formula; symmetry; system; observed; theory; result
WMoN2; Cc; +1% biaxial strain in the (010) plane; -; DFT-r2SCAN; "largest Mo–ligand distance in the first coordination shell 2.267 Å; (010) out-of-plane strain -0.851 %"
B1 Ga1 In2 P4; Pm; strained +3% in shear between [010] and [001]; -; PET-OMat-S+D3(BJ) (machine-learned potential); "ΔE vs. the undeformed cell 1.755 meV atom⁻¹; shear stress σ_s 0.936 GPa"
HfTaC2; P4/mmm; -; -; DFT-r2SCAN; enthalpy of formation -0.97 eV atom⁻¹
CoAl2O4; Fd-3m; -; a = 8.117 Å (cubic), density 4.37 g/cm³ (293 K); DFT-PBEsol; "lattice parameter a 8.084 Å; mass per unit volume 4.448 g/cm^3; mean NN distance 1.920 Å"
Al4P3Sb; Cm; -; -; PET-OMat-S (machine-learned potential); enthalpy of formation -0.46 eV atom⁻¹
monoclinic hafnium oxide; -; +2% (001) biaxial strain; -; PW91; "hole effective mass (harmonic mean over directions) 2.215 m_e; ΔE vs. the undeformed cell 11.55 meV atom⁻¹; mean in-plane normal stress in the tension-positive convention 7.611 GPa"
Cr1 La2 O6; I-42m; -; Cr1 La2 O6 (C2/c): band gap 2.39 eV (powder, diffuse reflectance absorption edge); WC; calculated E_g^dir 2.582 eV
YZr2Co13C2; P6/mmm; -; -; DFT-PBE; "lattice parameter a 4.871 Å; c 10.59 Å"